First-principles data

r²SCAN+D3(BJ) run on NbCoTe2 in P3m1, no. 156 finished: average volume per atom = 24 Å³/atom; vs experimental value: NbCoTe2 (Cmce): volume = 22.05 Å³/atom (diffraction)
r²SCAN+SOC run on RhCu5 in Cmmm finished: electronic density of states near the Fermi level (within about 0.2 eV) = 0.460 states/eV per atom
DFT-PBEsol run on Gd2Co2BC3 in P1, no. 1 finished: electronic density of states near the Fermi level (within about 0.4 eV) = 0.473 states/eV per atom, degree of spin polarisation around E_F = 8.35 %, largest atomic spin magnetic moment = 6.910 Bohr magnetons, alloy formation enthalpy from the Cc parent compounds GdCoC2 and GdCoB2 = -7.752 meV per atom
DFT (LDA) run on MgAgBi(001) surface in P4/nmm, no. 129, film thickness 20.6 Å (remark: doubtful: it includes the strain energy of another functional's geometry) finished: γ_surf = 0.4 J/m2